1. beta-GaSe (P63/mmc), Zn substituting for Ga, 1 in 16: PBE+D3(BJ) unit cell dimension a 3.796 Å, c 15.69 Å, average nearest-neighbor distance at the 4-coordinate dopant site 2.442 Å, relative change in volume per atom -0.906 %
2. MgZnO2 (No. 65): PBEsol unit cell dimension a 7.741 Å, unit-cell edge length b 7.802 Å, c 3.274 Å
3. Ba2CaWS6 (No. 87), point defect La_Ba, sublattice concentration 1/6: PBEsol unit cell dimension a 6.820 Å, c 10.28 Å, average nearest-neighbor distance at the 8-coordinate dopant site 3.143 Å, relative change in volume per atom -1.891 %
4. MnP-type PdSi: PBEsol unit cell dimension a 5.551 Å, unit-cell edge length b 3.456 Å, c 6.085 Å, mass density 7.653 g/cm^3, ⟨d_NN⟩ 2.432 Å, smallest interatomic separation 2.432 Å; vs measured: a = 5.65, b = 3.4, c = 6.15 Å (powder, X-ray diffraction, on the paper's own axes), density = 7.693 g/cm³ (MnP type, X-ray density)
5. Hf2CN (No. 166), point defect P_C, 6.25% P substitution: PBEsol unit cell dimension a 3.240 Å, c 15.86 Å, average nearest-neighbor distance at the 6-coordinate dopant site 2.426 Å, relative change in volume per atom 1.409 %
6. In2PAs (No. 1): PBEsol unit cell dimension a 4.231 Å, unit-cell edge length b 7.320 Å, c 11.19 Å
7. Si3C (No. 115): PBEsol unit cell dimension a 3.414 Å, c 5.013 Å, mass density 2.736 g/cm^3, ⟨d_NN⟩ 2.053 Å, mean separation ⟨d⟩ between silicon and its 2 closest neighbors 2.078 Å
8. C54 TiGe2, point defect Ta_Ti, 12.5% Ta substitution: r²SCAN unit cell dimension a 5.031 Å, unit-cell edge length b 8.627 Å, c 8.758 Å, average nearest-neighbor distance at the 10-coordinate dopant site 2.796 Å, relative change in volume per atom 0.154 %